niobium tetratelluride (P4/mcc, #124) by optB86b-vdW => volume per atom 29.4 Å³ per atom [expt.: volume 27.67 Å³/atom (diffraction)]
MgHg2ZnS4 (Pc) by DFT (r2SCAN) => volume per atom 23.4 Å³ per atom
LuRu₂Si₂ (I4/mmm, #139) by r²SCAN, for the best-conducting or the mean polarisation (remark: above a zero of ε1 at 2.56 eV that is too damped to count) => lowest plasmon energy (best-conducting or mean polarization) 18.46 eV
CaNiSi₃ (I4mm, #107) by PBEsol, harmonic => lowest Γ-point optical phonon frequency (PBEsol, negative if imaginary) 150 cm-1, GGA-PBEsol frequency of the top Gamma-point phonon excluding the LO shift 385 cm-1, PBEsol frequency of the softest cell-doubling mode (negative values denote imaginary modes) 111 cm-1, PBEsol frequency of the most unstable phonon mode (negative, or 0 if no mode is unstable) 0 cm-1, maximum lattice vibrational frequency at the PBEsol level 393 cm-1, PBEsol mean phonon frequency ⟨ω⟩ 241 cm-1
fluorite-type magnesium fluoride (Fm-3m, #225) by hybrid DFT (HSE06) => electronic dielectric constant 2.03, lowest zone-centre optical mode frequency 240 cm-1, maximum phonon frequency ω_max at Γ (with NAC) 552 cm-1 [expt.: MgF2 (rutile, P42/mnm): electronic permittivity 1.9]
HfTaRe2 (Fm-3m) by DFT (r2SCAN) => net magnetization 0.00 μB/atom
KO₈P₂Ta (C2/c, #15), temperature: 300 by DFT (r2SCAN) => max. principal κ_L (300 K, BTE, r2SCAN) 1.27 W/m-K, isotropic average of the lattice thermal conductivity tensor at 300 K without isotopic disorder (phonon Boltzmann equation, r2SCAN meta-GGA) 0.96 W/m-K, τ_4ph⁻¹/τ_tot⁻¹ for heat-carrying modes (r2SCAN-BTE, T = 300 K) 29 %, r2SCAN BTE mean free path Λ_50 at 50% thermal conductivity accumulation at 300 K 2.7 nm
NaTiO(AsO4) (Cc) by DFT (r2SCAN) => electronic dielectric constant 3.87, lowest zone-centre optical mode frequency 76 cm-1, maximum phonon frequency ω_max at Γ (with NAC) 949 cm-1